First-principles data

Compound; Symmetry; Theory; Result; lab value
cubic cesium lead chloride; -; r²SCAN+rVV10; theoretical least direct gap 2.31 eV; -
yttrium oxyborate; Cmc2_1, No. 36; PBE0; "theoretical least direct gap 6.95 eV; density 5.12 g/cm³"; -
TaSbO3; C2/m, No. 12; HSE; theoretical least direct gap 1.29 eV; -
KLuCl4; P2/c, No. 13; HSE; theoretical least direct gap 6.80 eV; -
BiO2; P2/c; HSE; theoretical least direct gap 1.69 eV; BiO2 (monoclinic, C2/c): optical gap = 2.0 eV (powder, UV-Vis diffuse reflectance)
Mg2CdP2; P-3m1, No. 164; HSE; theoretical least direct gap 2.00 eV; -
NaLuO2; R-3m, No. 166; r²SCAN; theoretical least direct gap 4.42 eV; -
KTiCl3; P6_3/mmc, No. 194; r²SCAN; theoretical least direct gap 0.87 eV; -
La4AsP3; R-3m, No. 166; r²SCANh; "theoretical least direct gap 0.69 eV; density 5.29 g/cm³"; -
MnCrTi2O6; P1; r²SCAN+U; theoretical least direct gap 1.01 eV; -
CsK4CuSb2; R-3m, No. 166; HSE; theoretical least direct gap 1.96 eV; -
indium monosulfide; I4/mcm, No. 140; HSE; theoretical least direct gap 0.56 eV; InS (orthorhombic, Pnnm): smallest direct gap = 2.58 eV (single crystal, 10 K, optical absorption)
BiAuOI2; Cmme, No. 67; HSE; theoretical least direct gap 0.50 eV; -
La2Al3I12Br3; R3, No. 146; HSE; theoretical least direct gap 3.90 eV; -
Cs6AuO2Br; P-6m2, No. 187; HSE; theoretical least direct gap 2.64 eV; -
InSbO4; P21212; r²SCANh; "theoretical least direct gap 2.65 eV; density 7.00 g/cm³"; InSbO4 (tetragonal, P42/mnm): density = 6.89 g/cm³ (calculated from lattice parameters)
sodium thioarsenite; R3c, No. 161; HSE; theoretical least direct gap 3.22 eV; -
NaTaS3; Cmcm, No. 63; HSE; theoretical least direct gap 0.53 eV; -
Rb2Ag3InTe4; P4_2/mcm, No. 132; HSE; theoretical least direct gap 1.36 eV; -
RbKV2H6; P-6m2, No. 187; r²SCANh; "theoretical least direct gap 3.47 eV; density 2.51 g/cm³"; -
K2Ba2Cu3F12; C2/m; GGA-PBE; theoretical least direct gap 0.73 eV; -
Hg3BeTe2Cl4; P63mc; HSE; theoretical least direct gap 4.19 eV; -
NaHP2O6; P1, No. 1; HSE; "theoretical least direct gap 7.37 eV; density 2.02 g/cm³; energy above competing phases 10 meV/atom"; -
LiMnGe2O6; C2/c, No. 15; r²SCAN; theoretical least direct gap 1.23 eV; -